According to r2SCAN+rVV10, monoclinic Sb₃AsSeS₂ (Cm) (remark: doubtful: two programs disagree under rev-vdW-DF2) has a unit-cell parameter c of 6.281 Å.
At the HSE06+D3 level, orthorhombic C₂H₄S₂ (Pna2₁) shows a unit-cell parameter c of 8.858 Å, a mass density of 1.315 g/cm^3, an avg. NN distance rNN of 1.274 Å, a minimum distance from S to its nearest neighbors of 1.351 Å and a longest S bond length in the first coordination shell of 1.629 Å.
At the DFT-r2SCAN level, Pd4Cd3Al (I4/mmm) (remark: doubtful) shows a unit-cell parameter c of 14.14 Å.
At the DFT-r2SCAN level, tetragonal ZrTa₂C₃ (I4/mmm) (under uniaxial strain of +2.4% in the [100] direction) shows a unit-cell parameter c of 13.55 Å, a mass density of 11.42 g/cm^3, an avg. NN distance rNN of 2.233 Å, a minimum distance from Ta to its nearest neighbors of 2.212 Å, a longest Ta bond length in the first coordination shell of 2.292 Å and a ⟨ε⊥⟩ of -0.553 %.
At the DFT-r2SCAN level, hexagonal Hf₂ScN (P6₃/mmc) (+3% (10-10) biaxial strain) shows a unit-cell parameter c of 16.13 Å, a mass density of 9.396 g/cm^3, an avg. NN distance rNN of 2.476 Å, a minimum distance from Hf to its nearest neighbors of 2.232 Å, a longest Hf bond length in the first coordination shell of 2.292 Å and an out-of-plane strain ε⊥ for the (10-10) orientation of -1.554 %.
According to DFT-r2SCAN, PdNiIn2Bi (P3m1) (+2.25% biaxial strain in the (10-10) plane) has a unit-cell parameter c of 6.064 Å, a mass density of 9.531 g/cm^3, an avg. NN distance rNN of 2.736 Å, a minimum distance from In to its nearest neighbors of 2.703 Å, a longest In bond length in the first coordination shell of 3.338 Å and an out-of-plane strain ε⊥ for the (10-10) orientation of -2.678 %.
According to r2SCAN+D3(BJ), triclinic C₃H₆N₈O₆ (P-1) (at 1 gigapascals) (remark: doubtful: two programs disagree under rVV10) has a unit-cell parameter c of 10.25 Å. When C3H6N8O6 (P-1) is measured, a = 6.401, b = 7.644, c = 10.107 Å (single crystal, 298 K, single-crystal X-ray diffraction, on the paper's own axes).
According to DFT-HSE06, orthorhombic LiAlSe₂ (lithium aluminum diselenide) (Fdd2) has a unit-cell parameter c of 10.76 Å, a mass density of 3.443 g/cm^3 and an avg. NN distance rNN of 2.433 Å.
At the DFT-PBEsol level, trigonal UCu₂P₂ (P-3m1) (+2.25% (10-10) biaxial strain) shows a unit-cell parameter c of 6.454 Å, a mass density of 8.548 g/cm^3, an avg. NN distance rNN of 2.408 Å, a minimum distance from Cu to its nearest neighbors of 2.319 Å, a longest Cu bond length in the first coordination shell of 2.402 Å and an out-of-plane strain ε⊥ for the (10-10) orientation of -1.772 %.
According to DFT-PBEsol, FeS (P-6m2) (at 3 GPa) (remark: not the ground state; doubtful) has a unit-cell parameter c of 2.915 Å.
According to DFT-PBEsol, tetragonal MnPd (P4/mmm) (at 3 gigapascals) (remark: not the ground state; doubtful) has a unit-cell parameter c of 3.416 Å and a longest Mn bond length in the first coordination shell of 2.879 Å. As measured, MnPd (P4/mmm) at ambient pressure has a = 2.877, c = 3.585 Å (diffraction).
At the DFT-r2SCAN level, TlFeF6 (R-3) (remark: doubtful) shows a unit-cell parameter c of 14.38 Å.
At the DFT-r2SCAN level, rhombohedral Mg₂ZrTiO₆ (R3) (+2.4% (11-20) biaxial strain) shows a unit-cell parameter c of 28.67 Å, a mass density of 4.229 g/cm^3, an avg. NN distance rNN of 1.970 Å, a minimum distance from O to its nearest neighbors of 1.871 Å, a longest O bond length in the first coordination shell of 2.281 Å and an out-of-plane strain ε⊥ for the (11-20) orientation of -1.807 %.
According to DFT-r2SCAN, rhombohedral Pd₄In₃ (R-3) (under uniaxial strain of +2.25% in the [1-100] direction) has a unit-cell parameter c of 5.609 Å, a mass density of 10.65 g/cm^3, an avg. NN distance rNN of 2.741 Å, a minimum distance from Pd to its nearest neighbors of 2.717 Å, a longest Pd bond length in the first coordination shell of 3.808 Å and a ⟨ε⊥⟩ of -0.943 %.
At the DFT-r2SCAN level, trigonal Ti₄W₅ (P-3m1) (+2% (10-10) biaxial strain) shows a unit-cell parameter c of 8.228 Å, a mass density of 12.59 g/cm^3, an avg. NN distance rNN of 2.638 Å, a minimum distance from Ti to its nearest neighbors of 2.651 Å, a longest Ti bond length in the first coordination shell of 3.205 Å and an out-of-plane strain ε⊥ for the (10-10) orientation of -2.260 %.
According to DFT-r2SCAN, tetragonal Y₂Hg₂In (P4/mbm) (-1.5% (100) biaxial strain) has a unit-cell parameter c of 3.997 Å, a mass density of 9.171 g/cm^3, an avg. NN distance rNN of 2.973 Å, a minimum distance from In to its nearest neighbors of 3.060 Å, a longest In bond length in the first coordination shell of 3.165 Å and an out-of-plane strain ε⊥ for the (100) orientation of 1.815 %.
According to DFT-r2SCAN, PdAuAl2 (P-3m1) (remark: doubtful: two programs disagree under PBEsol) has a unit-cell parameter c of 5.484 Å.
At the DFT-r2SCAN level, rhombohedral ZnP₂ (zinc diphosphide) (R3m) (-0.5% (11-20) biaxial strain) shows a unit-cell parameter c of 14.84 Å, a mass density of 4.468 g/cm^3, an avg. NN distance rNN of 2.418 Å, a minimum distance from Zn to its nearest neighbors of 2.592 Å, a longest Zn bond length in the first coordination shell of 2.677 Å and an out-of-plane strain ε⊥ for the (11-20) orientation of 0.379 %. Experimentally, unstrained ZnP2 (β, monoclinic, P21/c) has a density of 3.55 g/cm³.
According to DFT-PBEsol, hexagonal Gd2O3 (P-3m1) (+1.5% biaxial strain in the (10-10) plane) has a unit-cell parameter c of 5.922 Å, a mass density of 8.565 g/cm^3, an avg. NN distance rNN of 2.288 Å, a minimum distance from O to its nearest neighbors of 2.230 Å, a longest O bond length in the first coordination shell of 2.635 Å and an out-of-plane strain ε⊥ for the (10-10) orientation of -1.658 %. Experimentally, unstrained Gd2O3 (Ia-3) has a density of 7.407 g/cm³ (291 K, pycnometry).
According to DFT-HSE06, α-Ga2O3 (R-3c) (-1.2% biaxial strain in the (10-10) plane) has a unit-cell parameter c of 13.30 Å, a mass density of 6.528 g/cm^3, an avg. NN distance rNN of 1.910 Å, a minimum distance from O to its nearest neighbors of 1.906 Å, a longest O bond length in the first coordination shell of 2.090 Å and an out-of-plane strain ε⊥ for the (10-10) orientation of 1.006 %. As measured, unstrained Ga2O3 (corundum type, R-3c) has a = 4.98, c = 13.49 Å. As measured, unstrained Ga2O3 (α, R-3c) has a density of 6.44 g/cm³ (X-ray density).
According to DFT-r2SCAN, tetragonal InAu₂Sb (P4/mmm) (under uniaxial strain of -0.5% in the [100] direction) has a unit-cell parameter c of 5.724 Å, a mass density of 11.38 g/cm^3, an avg. NN distance rNN of 2.835 Å, a minimum distance from Au to its nearest neighbors of 2.835 Å, a longest Au bond length in the first coordination shell of 2.862 Å and a ⟨ε⊥⟩ of 0.209 %.
At the DFT-r2SCAN level, rhombohedral SbNiF₆ (R-3) (at 6 gigapascals) (remark: doubtful: two programs disagree under PBEsol) shows a unit-cell parameter c of 14.04 Å.
At the DFT-r2SCAN level, γ-MoC (P-6m2) (-1% uniaxial strain along [1-100]) shows a unit-cell parameter c of 2.822 Å, a mass density of 8.722 g/cm^3, an avg. NN distance rNN of 2.185 Å, a minimum distance from C to its nearest neighbors of 2.185 Å, a longest C bond length in the first coordination shell of 2.192 Å and a ⟨ε⊥⟩ of 0.210 %. Experiment gives unstrained MoC (WC type, P-6m2) a = 2.898, c = 2.809 Å (298 K). Experiment gives unstrained MoC (γ, hexagonal, P-6m2) a density of 8.7 g/cm³.
According to DFT-r2SCAN, tetragonal Nb₅Si₃ (pentaniobium trisilicide) (I4/mcm) (under uniaxial strain of +3% in the [100] direction) has a unit-cell parameter c of 11.79 Å, a mass density of 6.957 g/cm^3, an avg. NN distance rNN of 2.575 Å, a minimum distance from Si to its nearest neighbors of 2.425 Å, a longest Si bond length in the first coordination shell of 2.946 Å and a ⟨ε⊥⟩ of -0.647 %. Experiment gives unstrained Nb5Si3 (I4/mcm) a density of 7.16 g/cm³. Experiment gives unstrained Nb5Si3 (tetragonal, I4/mcm) a = 6.57, c = 11.881 Å.
At the DFT-r2SCAN level, tetragonal ZrSeS (P-4m2) (under uniaxial strain of +0.5% in the [100] direction) shows a unit-cell parameter c of 10.61 Å, a mass density of 4.420 g/cm^3, an avg. NN distance rNN of 2.601 Å, a minimum distance from Zr to its nearest neighbors of 2.548 Å, a longest Zr bond length in the first coordination shell of 2.726 Å and a ⟨ε⊥⟩ of -0.107 %.
According to DFT-r2SCAN, orthorhombic Nb₁₁Ta (Cmmm) (at 9 gigapascals) has a unit-cell parameter c of 6.504 Å, a mass density of 9.677 g/cm^3, an avg. NN distance rNN of 2.797 Å and a volumetric strain of -4.571 %.
At the DFT-r2SCAN level, TiAl2 (I41/amd) (-1.6% biaxial strain in the (100) plane) shows a unit-cell parameter c of 23.76 Å, a mass density of 3.673 g/cm^3, an avg. NN distance rNN of 2.698 Å, a minimum distance from Ti to its nearest neighbors of 2.688 Å, a longest Ti bond length in the first coordination shell of 2.995 Å and an out-of-plane strain ε⊥ for the (100) orientation of 1.022 %. When unstrained TiAl2 (I41/amd) is measured, a = 3.971, c = 24.313 Å (powder, X-ray diffraction) and the density is 3.512 g/cm³ (X-ray density).
According to DFT-r2SCAN, rhombohedral MgTcF₆ (R-3) has a unit-cell parameter c of 13.65 Å, a mass density of 3.837 g/cm^3, an avg. NN distance rNN of 1.941 Å, a minimum distance from Tc to its nearest neighbors of 1.936 Å and a longest Tc bond length in the first coordination shell of 1.936 Å.
According to DFT-r2SCAN, tetragonal V₅RuGe₂ (P-4m2) (under uniaxial strain of -2.4% in the [100] direction) has a unit-cell parameter c of 4.781 Å, a mass density of 7.994 g/cm^3, an avg. NN distance rNN of 2.397 Å, a minimum distance from Ge to its nearest neighbors of 2.576 Å, a longest Ge bond length in the first coordination shell of 2.704 Å and a ⟨ε⊥⟩ of 0.594 %.
At the DFT-r2SCAN level, trigonal PbMn₂F₆ (P-31m) (spin polarisation off) (remark: doubtful) shows a unit-cell parameter c of 5.763 Å.
According to DFT-r2SCAN, hexagonal VSn (P6/mmm) (+1% (10-10) biaxial strain) has a unit-cell parameter c of 4.669 Å, a mass density of 7.038 g/cm^3, an avg. NN distance rNN of 2.747 Å, a minimum distance from V to its nearest neighbors of 2.714 Å, a longest V bond length in the first coordination shell of 2.816 Å and an out-of-plane strain ε⊥ for the (10-10) orientation of -0.610 %.
According to DFT-r2SCAN, Ti (R-3m) (+0.8% uniaxial strain along [1-100]) has a unit-cell parameter c of 21.04 Å, a mass density of 4.564 g/cm^3, an avg. NN distance rNN of 2.868 Å, a minimum distance from Ti to its nearest neighbors of 2.868 Å, a longest Ti bond length in the first coordination shell of 2.942 Å and a ⟨ε⊥⟩ of -0.253 %. As measured, unstrained Ti (hexagonal, P63/mmc) has a density of 4.54 g/cm³.